Calculated properties

In the lab, MgV2O6 (C2/m) shows a volume of 11.28 Å³/atom (diffraction). When magnesium metavanadate (MgV2O6) [C2/c] is calculated with DFT-PBEsol, the mean atomic volume is 14 Å^3/atom.
When Pd3S2(10-11) [R32] (t_film = 8.7 Å) is calculated with TASK, the near-Fermi-level density of states (DOS, window half-width ≈ 0.2 eV) is 0.426 states/eV per atom.
We ran SevenNet-l3i5 (machine-learned potential) on Zr3Rh2PdIn3 [P-62m] and found that its c11 is 123.0 GPa, its c12 is 197.2 GPa, its c13 is 119.3 GPa, its c33 is 128.6 GPa, its c44 is 31.28 GPa and its ω_max(Γ) of the simulation cell is 198.7 cm^-1.
We ran DFT-r2SCAN on Rb2KMnF6 [I4/m] and found that its a-axis lattice constant is 6.087 Å and its unit cell dimension c is 9.307 Å.
We ran DFT-HSE06 on La2CrO6(0 0 1) [C2/c] (t_film = 8.0 Å) and found that its mean nearest-neighbour distance is 1.913 Å, its film thickness measured between the outermost atomic centers is 6.913 Å and its closest atom–atom distance is 1.606 Å.
When Ti2Pd2Sn(0001) [R-3m] (t_film = 4.7 Å) is calculated with WC (remark: doubtful: it includes the strain energy of another functional's geometry), the surface energy is 1.7 J m⁻².
When HfTaNbN3 [P3m1] is calculated with DFT-PBEsol, the near-Fermi-level density of states (DOS, window half-width ≈ 0.4 eV) is 0.272 states/eV per atom.
We ran r2SCAN+rVV10 on a neutral vacancy on the Cr sublattice in Rb2CrF5 [P4/mmm] (32-atom supercell) (remark: doubtful: the moment doesn't fit the electron count, so bands are partly filled on this k-mesh) and found that its total magnetic moment per cell is 1.502 Bohr magnetons and its maximum site-projected spin moment is 1.921 Bohr magnetons.
When a vanadium-on-Mo substitution in MoAl5 [R-3c] (substitution level 1/8) is calculated with r2SCAN+SOC, the near-Fermi-level density of states (DOS, window half-width ≈ 0.4 eV) is 0.236 states/eV per atom.
When Zr3S2Te4 [P3m1] is calculated with r2SCAN+D3(BJ), the a-axis lattice constant is 3.873 Å and the unit cell dimension c is 19.47 Å.
When TiV2Ru [F-43m] is calculated with DFT-PBEsol, the bulk modulus B0 is 214 GPa.
When Y3Pd2Ga [P4/mmm] is calculated with SevenNet-l3i5 (machine-learned potential), the polycrystalline shear modulus in the Voigt-Reuss-Hill approximation is 17.25 GPa, the Hill-averaged Young's modulus is 48.39 GPa, the c11 is 114.0 GPa, the c12 is 68.22 GPa, the c13 is 68.95 GPa and the c33 is 105.6 GPa.
When Rb2TeBr2Cl2I2 [C2/m] is calculated with LAK (remark: doubtful), the conduction-band effective mass is 0.53 m₀.
When a Ti-on-W substitution (site 1 of 4) in Ta2W4CN5 [P3m1] (with 25% titanium) is calculated with DFT-PBEsol, the near-Fermi-level density of states (DOS, window half-width ≈ 0.4 eV) is 0.332 states/eV per atom.
When a freestanding sheet of LaAuSTe [R-3m] (layer count 1) is calculated with HSE06+D3(BJ) (remark: doubtful), the computed energy gap is 0.5 eV.
When BAl2InSb2As2 [P2] is calculated with PET-OMat-S (machine-learned potential), the mean atomic volume is 25 Å^3/atom.
When a Ga-on-vanadium substitution in CrVO4-type indium vanadate (substitution level 1/6) is calculated with r2SCAN+D3(BJ)-ATM (remark: doubtful: it includes the strain energy of another functional's geometry), the substitutional energy is 6.7 eV.
When W substituting for V (site 1 of 3) in V5Mo [P-3m1] (1 in 30) is calculated with DFT-r2SCAN, the a-axis lattice constant is 4.255 Å, the unit cell dimension c is 5.242 Å, the doped-site bond distance d_avg, averaged over the 8 nearest neighbours is 2.619 Å and the per-atom volume change ΔV/V0 is 0.571 %.
We ran r2SCAN+rVV10 on a neutral vacancy on the Se sublattice (next to 3 Mn) in SrCuMnSe3 [P21/m] (24-atom supercell) and found that its near-Fermi-level density of states (DOS, window half-width ≈ 0.4 eV) is 0.359 states/eV per atom, its degree of spin polarisation around EF is 75.91 %, its total magnetic moment per cell is 18.11 Bohr magnetons and its maximum site-projected spin moment is 4.329 Bohr magnetons.
When Mn8N(1 1 1) [Fm-3m] (t_film = 4.1 Å) is calculated with DFT-PBEsol (remark: doubtful), the near-Fermi-level density of states (DOS, window half-width ≈ 0.2 eV) is 1.072 states/eV per atom, the degree of spin polarisation around EF is -25.12 % and the maximum site-projected spin moment is 1.601 Bohr magnetons.
We ran PET-OMAD-S (machine-learned potential) on an In-on-Al substitution (site 1 of 2) in W3Mo3Al2 [Pmm2] (substitution level 1/8) and found that its substitutional energy is 1.7 eV.
When an O-on-N substitution (next to 3 Mo and 3 W) in TaW2MoN4 [P-6m2] (substitution level 1/16) is calculated with DFT-HSE06 (remark: doubtful: it includes the strain energy of another functional's geometry), the substitutional energy is -0.5 eV.
We ran MACE-MPA-0 (machine-learned potential) on the (100) surface of Mn2Ga3 [P4/m] (9.0 Å film) and found that its surface energy is 1.1 J m⁻².
When ZnGaNO [Pca21] is calculated with DFT-r2SCAN, the a-axis lattice constant is 5.561 Å, the cell length b is 6.410 Å and the unit cell dimension c is 5.206 Å.